Simulation summary

Formula	Space group	System	Functional	Remark	Result	observed
Na2SiTeO6	R3	-	r²SCAN+rVV10	doubtful	hole effective mass (harmonic mean over directions) 5.494 m0	-
tetragonal AlGaS₅	I4̄	-	GGA-PBEsol	-	C33 124.8 GPa; C44 20.38 GPa; Poisson's ratio (Voigt–Reuss–Hill average) 0.147; polycrystalline longitudinal sound velocity 4.720 km s⁻¹; polycrystalline transverse sound velocity 3.037 km s⁻¹; ΘD (elastic) 365.4 K	-
cubic Lu₂NiZn	Fm3̄m	-	SOGGA	-	ΘD (elastic) 253.6 K	-
tetragonal F₄Tl₂V	I4/mmm	+2.4% (001) biaxial strain, out-of-plane dimension fixed	HSE	-	net magnetic moment μ 0.4 Bohr magnetons per atom	-
orthorhombic ordered Zr₁.₅Ti₁.₅Te₂	Amm2	-	r²SCAN+D3(BJ)-ATM	-	electronic DOS in a window of about ±0.4 eV centered on the Fermi energy 0.662 states/eV per atom; mixing energy relative to Zr₃Te₂ and Ti₃Te₂ in the I4/mmm structure 41.33 meV/atom	-
trigonal HfO₆Sc₂Sr	P3̄m1	-	r²SCAN	-	calculated band gap 3.6 eV	-
CdP2O6	P-31m	-	SCAN+rVV10	doubtful	hole effective mass (harmonic mean over directions) 1.229 m0	-
orthorhombic O₄RuV	Cmmm	lattice fixed to that of TaRuO₄	CHGNet 0.3.0 (machine-learned potential)	-	wavenumber of the lowest-lying optical phonon at the Brillouin zone centre (negative if imaginary) -218.4 cm^-1	-
Ga4GeP2Se	I-42m	-	GW (G0W0@HSE06)	-	calculated band gap 1.7 eV	-
tetragonal AgPd₅Si	P4/mmm	-	r²SCAN	-	ab-plane electron-phonon resistivity at 300 K 4.868 μΩ cm; phonon-limited resistivity along the c axis at 300 K 8.090 μΩ cm; electron-phonon coupling constant λ 0.144; electron mean free path at 300 K 24.63 nm	-
cubic Cl₆CoCs₂	Fm3̄m	-	GGA-PBEsol	-	bulk modulus 12 GPa	-
orthorhombic AlGa₂P₃	Cmc2₁	-	HISS	-	calculated band gap 2.6 eV	-
orthorhombic BeO₃Zn₂	Imm2	-	r²SCAN+rVV10	-	calculated minimum vertical band gap 2.290 eV	-
monoclinic MoNi₂	C2/c	-	GGA-PBEsol	-	mean atomic volume 12 A^3/atom	-
tetragonal CuTi₂W	P4/mmm	-	r²SCAN	-	crystallographic density Dx 9.390 g/cm3; average nearest-neighbour interatomic distance 2.697 Å; lattice constant a 3.175 Å; cell length c 6.018 Å; average distance from the Cu site to its 14 nearest neighbors 2.888 Å	-
trigonal Al₂LuMgPt₂	P3̄m1	lattice fixed to that of MgLaPt₂Al₂	mBEEF	-	electronic DOS in a window of about ±0.2 eV centered on the Fermi energy 0.480 states/eV per atom	-
Sn2Si3C4Ge	P3m1	-	LAK	doubtful: it includes the strain energy of another functional's geometry	E_form 0.5 eV per atom	-
Ca4GeS5	I4	on the lattice of Ca4GeSe5	HISS+SOC	-	calculated band gap 3.9 eV	-
HfTa2V3N6	P-6m2	-	GGA-PBEsol	-	intrinsic resistivity at 300 K 29 μΩ cm	-
rhombohedral HgS₂Se₂Zn₃	R3m	-	Stillinger-Weber (force field)	-	Voigt–Reuss–Hill shear modulus 29.64 GPa; Young's modulus (Voigt–Reuss–Hill average) 78.32 GPa; C11 112.1 GPa; C12 52.85 GPa; C13 50.95 GPa; C33 124.6 GPa	-
tetragonal GeHfSi₃W	P4mm	-	r²SCAN+SOC	-	electronic DOS in a window of about ±0.2 eV centered on the Fermi energy 0.246 states/eV per atom	-
trigonal AgPd₂Sn₂	P3̄m1	-	HSE	-	E_form -0.5 eV per atom	-
Ag3TaS3Se	R3m	-	r²SCAN+SOC	-	E_form -0.6 eV per atom	-
Nb3B4	Immm	-	MACE-MPA-0 (machine-learned potential)	-	mean atomic volume 11 A^3/atom	volume 10.97 Å³/atom (diffraction)